Crystal & Symmetry & Case & Functional & Theoretical direct gap Eg,dir [eV] & measured \\
\hline
orthorhombic MgGeN2 & Pna21 & (100) surface, 11.0 Å film & HSE03 & 2.374 & MgGeN2 (Pna21): band gap 4.28 eV (film, optical transmittance) \\
AgTaO3 & R-3c & (11-20) surface, 5.5 Å film & r2SCAN & 2.861 & - \\
wurtzite indium arsenide & P63mc & - & HSE06 & 0.215 & InAs (wurtzite, P63mc): band gap 0.48 eV (nanostructure, 10 K, polarized photocurrent spectroscopy) \\
GaAl3N4 & Pmn21 & (100) surface, 4.7 Å film & PBE0@PBE & 3.798 & Al0.75Ga0.25N (alloy, wurtzite, P63mc): band gap 5.25 eV (film, 300 K, deep-UV photoluminescence) \\
RbCsI2 & - & (11-20)-oriented slab, about 11 Å thick ({110} on the underlying cubic axes), with Tl for the outermost Rb & revPBE+D3(BJ) & 3.593 & - \\
Al2GaSb3 (11-20) surface & P3m1 & 4.3 Å film & HSE06 & 1.975 & - \\
PtSnS4 & P2/m & 2D sheet, 2 layers & LDA (VWN) & 1.301 & - \\
In2O3 & C2/m & (100) surface, 17.4 Å film & HSE06@PBE & 2.106 & bulk In2O3 (cubic, Ia-3): band gap 2.8 eV (direct) \\
In3GaN4 & R3m & (11-20) surface, 6.9 Å film & r2SCAN & 0.995 & - \\
Ga2NAs & P3m1 & (11-20) surface, 7.1 Å film & LDA & 0.625 & - \\
In3GaAlSb5 & R3m & (11-20) surface, 4.5 Å film & PBE & 1.358 & - \\
hexagonal lithium phosphide (11-20) surface & P63/mmc & 10.6 Å film & rev-vdW-DF2 & 0.968 & - \\